DFT-PBEsol predicts that BaSrBi₆ [P4/mmm] has an energy of formation of -0.50 eV per atom.
DFT-PBE predicts that Zr2Ag [I4/mmm] (+2% uniaxial strain along [100]) has a density of states within about 0.2 eV of the Fermi level of 0.597 states/eV per atom, a mean Fermi velocity of 4.029 10⁵ m/s, an energy relative to the unstrained cell of 2.033 meV/atom and a uniaxial stress, positive in tension of 1.714 GPa.
PBE+D3 predicts that Bi₃Se₂S [P3̄m1] (remark: doubtful) has a density of states within about 0.2 eV of the Fermi level of 0.479 states/eV per atom.
MACE-MPA-0 (machine-learned potential) predicts that RuCoNiAl₆ [P3m1] (remark: without LO-TO splitting) has a top optical phonon of 295 cm⁻¹.
DFT-PBE predicts that D022 HfAl3 [I4/mmm] has a volume of 17.3 Å³ per atom.
PBEsol+D3(BJ) predicts that Bi3Sb [R3m] (+1% biaxial strain in the (0001) plane) has a volume of 32.5 Å³ per atom.
MACE-MPA-0+D3(BJ) (machine-learned potential) predicts that ZrSSe [P3m1] (fixed SnSSe cell) (remark: without LO-TO splitting) has a top optical phonon of 294 cm⁻¹.
MACE-MPA-0 (machine-learned potential) predicts that Hg₂SeTe [P4̄m2] (uniaxially strained by -4.5% along [001]) has a volume of 33.7 Å³ per atom.
DFT-PBEsol predicts that low quartz (SiO₂) (under biaxial strain of +3.6% in the (0001) plane) (remark: without LO-TO splitting) has a top optical phonon of 1153 cm⁻¹. In experiments on unstrained SiO2 (P3221), the highest zone-centre phonon is 1157 cm⁻¹ (1.5 K, infrared reflectivity fit).
GW (G0W0@PBE) predicts that MgBi₂TiO₆ [R3̄] has a theoretical smallest direct gap of 3.742 eV.
DFT-r2SCAN predicts that SrCdRuO₄ [I4mm] has a density of states within about 0.2 eV of the Fermi level of 0.222 states/eV per atom, a spin polarisation near the Fermi level of -35.31 % and a largest spin moment on one atom of 1.031 μB.
DFT-PBE predicts that Mo₃WTe₈ [Imm2] (remark: doubtful) has a hole mass (harmonic mean over directions) of 1.245 m_e.
DFT-PBEsol gives LiAgGa₂O₄ [P3m1] (uniaxially strained by +1.2% along [0001]) a lattice constant a of 3.117 Å, a lattice constant c of 22.93 Å, a density of 5.478 g/cm³, a mean distance to the nearest neighbour of 1.888 Å, a shortest distance from Li to its first shell of neighbours of 1.905 Å and a longest distance from Li to its first shell of neighbours of 2.089 Å.
DFT (LDA) gives Al6PAs3Sb2 [Cm] a mean electron mass of 0.35 electron masses.
DFT-PBE gives cubic perovskite CsCdF₃ [Pm3̄m] a volume of 19.2 Å³ per atom.
DFT-PBEsol predicts that SnSi2CGe2 [Imm2] (-1.2% biaxial strain in the (001) plane) has a lattice constant a of 3.573 Å, a lattice constant b of 3.790 Å, a lattice constant c of 16.64 Å, a density of 4.894 g/cm³, a mean distance to the nearest neighbour of 2.214 Å and a shortest distance from Si to its first shell of neighbours of 2.015 Å.
LAK predicts that ZrTi₅N₆ [C2/m] (under biaxial strain of -1% in the (001) plane) has a density of states within about 0.4 eV of the Fermi level of 0.404 states/eV per atom.
DFT-PBE gives Ag4GeCS6 [Cm] an energy of formation of -0.02 eV per atom.
DFT (LDA) gives Sn2SSe [R-3m] (-1% biaxial strain in the (10-10) plane) a lowest optical phonon at the zone centre (negative if imaginary) of -30.11 cm⁻¹.
DFT-PBEsol gives Pb3SnSe4 [P4/mmm] (+2.4% uniaxial strain along [110]) (remark: doubtful: it includes the strain energy of another functional's geometry) an energy relative to the unstrained cell of 16.02 meV/atom.
r2SCAN+rVV10 predicts that TiNbVN₃ [Imm2] has a net moment of 0.26 μB per atom.
DFT-r2SCAN gives Y₆ScInN₈ [C2/m] (uniaxially strained by +1.5% along [100]) a volume of 14.1 Å³ per atom.
DFT-PBE gives chalcopyrite LiGaTe₂ a hole mass (harmonic mean over directions) of 0.342 m_e.
DFT (LDA) predicts that BaSrZr₂O₆ [Fm3̄m] (under biaxial strain of -2.4% in the (001) plane) has a mean electron mass of 0.46 electron masses.
DFT-PBEsol gives Ag₃Cu₃Sn₂ [Pmm2] (under biaxial strain of -1% in the (001) plane) (remark: doubtful) an energy relative to the unstrained cell of 1.273 meV/atom.
DFT-PBE gives HfZrO₄ [Pc] (under biaxial strain of +1.5% in the (100) plane) a lattice constant a of 5.110 Å, a lattice constant b of 5.295 Å, a lattice constant c of 5.432 Å, a density of 7.649 g/cm³, a mean distance to the nearest neighbour of 2.093 Å and a shortest distance from O to its first shell of neighbours of 2.055 Å.
DFT-PBE gives Zr2TiO6 [P-3m1] an energy of formation of -3.13 eV per atom.
DFT-PBE gives wurtzite ZnO [P63mc] (+3.6% shear strain between [0001] and [11-20]) a lowest optical phonon at the zone centre (negative if imaginary) of 90.81 cm⁻¹.
DFT (LDA) predicts that zinc-blende CdTe [F4̄3m] (+1.5% (001) biaxial strain, out-of-plane dimension fixed) has an energy relative to the unstrained cell of 4.392 meV/atom and a mean in-plane stress, positive in tension of 1.350 GPa.
DFT-PBEsol gives a sheet of PbSnI6 (+1.2% biaxial strain in its plane) a mean distance to the nearest neighbour of 2.915 Å, a height between the outermost atoms of 3.410 Å, a shortest distance from Sn to its first shell of neighbours of 2.874 Å and a longest distance from Sn to its first shell of neighbours of 2.879 Å.
SevenNet-l3i5 (machine-learned potential) gives 3C-SiC [F-43m] (-3% uniaxial strain along [110]) an energy relative to the unstrained cell of 9.695 meV/atom and a uniaxial stress, positive in tension of -9.819 GPa.
AM05 gives a sheet of WSe2 an energy of formation of -0.51 eV per atom.